First-principles data

| Formula | Symmetry | System | experimental value | Method | Remark | Result |
|---|---|---|---|---|---|---|
| Ga2In3 | I4/mmm, No. 139 | point defect Mg_In (12-fold site), 1 in 15 | - | DFT-PBE | - | a 3.298 Å; unit cell dimension c 21.64 Å; doped-site bond distance d_avg, averaged over the 12 nearest neighbours 3.312 Å; per-atom volume change ΔV/V_0 -1.199 % |
| Ga6P3Sb2As | C2 | - | - | DFT-PBEsol | doubtful: it includes the strain energy of another functional's geometry | formation energy per atom -0.24 eV/atom |
| ZrTiO4 | P2/c | Hf substituting for Zr, 1 in 6 | undoped ZrTiO4 (alloy, Pbcn): band gap 3.65 eV (diffuse reflectance at room temperature) | DFT-PBEsol | - | calculated largest energy gap near the Fermi level 2.832 eV; calculated HOMO-LUMO gap 2.832 eV |
| AsLiMg | F-43m, No. 216 | neutral point defect Mg_Li, 48-atom cell, from the pure elements | - | vdW-DF2 | doubtful: it includes the strain energy of another functional's geometry | E_f 2.22 eV |
| O4SiSn | Cmmm, No. 65 | - | - | DFT-PBE | - | cell volume per atom 10.3 Å3/atom |
| K4NaCl5 | R-3m | (11-20) surface, 8.8 Å film | - | DFT-PBE | - | surface energy σ 0.24 J/m² |
| InAlSO2 | P1 | - | - | MACE-MPA-0 (machine-learned potential) | - | elastic Debye temperature θ_D 379.1 K |
| rutile O2V (100) | P4_2/mnm, No. 136 | 9.1 Å film | bulk O2V (monoclinic, P21/c): optical gap 0.62 eV (semiconducting phase, just below the 340 K transition, optical measurements) | DFT-PBEsol | - | calculated bandgap 0.00 eV |
| CNbSiW | Pmm2, No. 25 | point defect As_Si, 1 in 8 | - | DFT-PBE | - | density of states within about 0.4 eV of the Fermi energy 0.430 states/eV per atom |
| CoHfNiSi2 (100) | I-4m2, No. 119 | 5.6 Å film | - | DFT (LDA) | - | vacuum work function 4.57 eV |
| Bi3SbSe2Te4 | Cm, No. 8 | - | - | PBE+D3(BJ) | doubtful: the gap is so narrow that the bands may be inverted | hole effective mass (harmonic mean over directions) 0.079 m_e |
| In4STe3 | Pm, No. 6 | - | - | PBE+D3(BJ) | - | bulk elastic modulus 24 GPa |